{"compound": "monoclinic Cs2KLa3Te6", "space_group": "C2/m", "method": "DFT (r2SCAN)", "direction-averaged hole mass mh (harmonic mean) [mₑ]": 0.534}
{"compound": "monoclinic TeSe2", "space_group": "C2/m", "system": "+2% axial strain along [001] at fixed cross-section", "method": "optB86b-vdW", "remark": "doubtful: it relaxed to a cell whose proportions differ from the given one's by over 8%", "energy relative to the unstrained structure [meV atom⁻¹]": 2.939, "uniaxial stress σ (positive in tension) [GPa]": 1.764}
{"compound": "orthorhombic V2BC", "space_group": "Amm2", "method": "DFT (PBEsol)", "average DOS within approximately ±0.2 eV of the Fermi level [states/eV per atom]": 0.500, "mean magnitude of the group velocity on the Fermi surface [10⁵ m/s]": 3.979, "G_Hill [GPa]": 227.5, "E_Hill [GPa]": 551.5, "Voigt-Reuss-Hill Poisson ratio ν_VRH": 0.212, "isotropic aggregate VP [km s⁻¹]": 10.07}
{"compound": "stannite-type Cu2HgSnS4", "system": "uniaxially strained by -2.4% along [100]", "method": "DFT (r2SCAN)", "remark": "without LO-TO splitting", "top zone-centre optical mode [1/cm]": 345}
{"compound": "rhombohedral Ca2SbI", "space_group": "R-3m", "method": "DFT (PBEsol)", "volume [Å3/atom]": 33}
{"compound": "SC16 GaAs", "space_group": "Pa-3", "system": "biaxially strained by +1.5% in the (111) plane", "method": "DFT (r2SCAN)", "remark": "doubtful: differences from other cells or methods may come from unequal k-meshes, smearings or other settings; without LO-TO splitting", "top zone-centre optical mode [1/cm]": 253, "experiment": "unstrained GaAs (F-43m): highest zone-centre phonon = 269 cm⁻¹ (far-infrared ellipsometry)"}
{"compound": "tetragonal Sr2ScSbO6", "space_group": "I4/m", "system": "+1.6% (110) biaxial strain, out-of-plane dimension fixed", "method": "hybrid DFT (HSE06)", "calculated VBM–CBM gap [eV]": 5.4}
{"compound": "orthorhombic Ga2AlN2P", "space_group": "Imm2", "method": "PET-MAD-S 1.6 (machine-learned potential)", "G_Hill [GPa]": 81.22, "E_Hill [GPa]": 204.4, "Voigt-Reuss-Hill Poisson ratio ν_VRH": 0.259, "Vickers hardness HV from an empirical formula [GPa]": 12.26, "isotropic aggregate VP [km s⁻¹]": 7.394, "transverse sound velocity vt of the polycrystalline aggregate [km s⁻¹]": 4.220}